Simulation summary

PET-OMAD-S (machine-learned potential) predicts that Nb3TaP4 in Pm, #6 (+0.5% uniaxial strain along [001]) has a V/N of 16.5 Å3/atom.

When Au2Na (Fd-3m) at ambient pressure is measured, the volume is 20.16 Å³/atom (diffraction). PBE gives Au2Na in Fd-3m, #227 (at 5 GPa) a V/N of 19.7 Å3/atom.

PET-OMat-S (machine-learned potential) predicts that NiCoFe in Imm2, #44 (+1.5% uniaxial strain along [010]) has a V/N of 10.5 Å3/atom.

PBE+D3(BJ) predicts that Bi2Te2Se in R3m, #160 (-0.8% uniaxial strain along [1-100]) has a V/N of 31.6 Å3/atom.